Computed values

When a CuCoSi₂(010) slab in Pmc2₁ (17.0 Å film) is calculated with WC, the work function is 3.89 eV.
Measurements on the (001) surface of TaC (Fm-3m) find a work function of 4.3 eV ((001) face, experiment quoted from Aizawa). We ran r²SCAN on a rocksalt tantalum monocarbide(001) slab (17.9 Å film) and found that its work function is 3.54 eV.
When the (010) surface of TiNbO4 in Cmmm (13.5 Å film) is calculated with r²SCAN, the work function is 4.29 eV.
We ran BLYP on the (110) surface of Fe4Co in I4/m (9.0 Å film) and found that its work function is 3.32 eV.
We ran r²SCAN on a nanosheet of Janus PtSSe in P3m1 (3 layers) (remark: doubtful) and found that its work function is 5.83 eV.
We ran LDA on the (010) surface of VTiSi2 in Cmmm (6.3 Å film) and found that its work function is 4.18 eV.
We ran r²SCAN on an AuCa₃(100) slab in Pnma (7.8 Å film) and found that its work function is 2.53 eV.
When a NiPtGe₂(100) slab in Pmn2₁ (3.6 Å film) is calculated with r2SCAN+rVV10, the work function is 5.11 eV.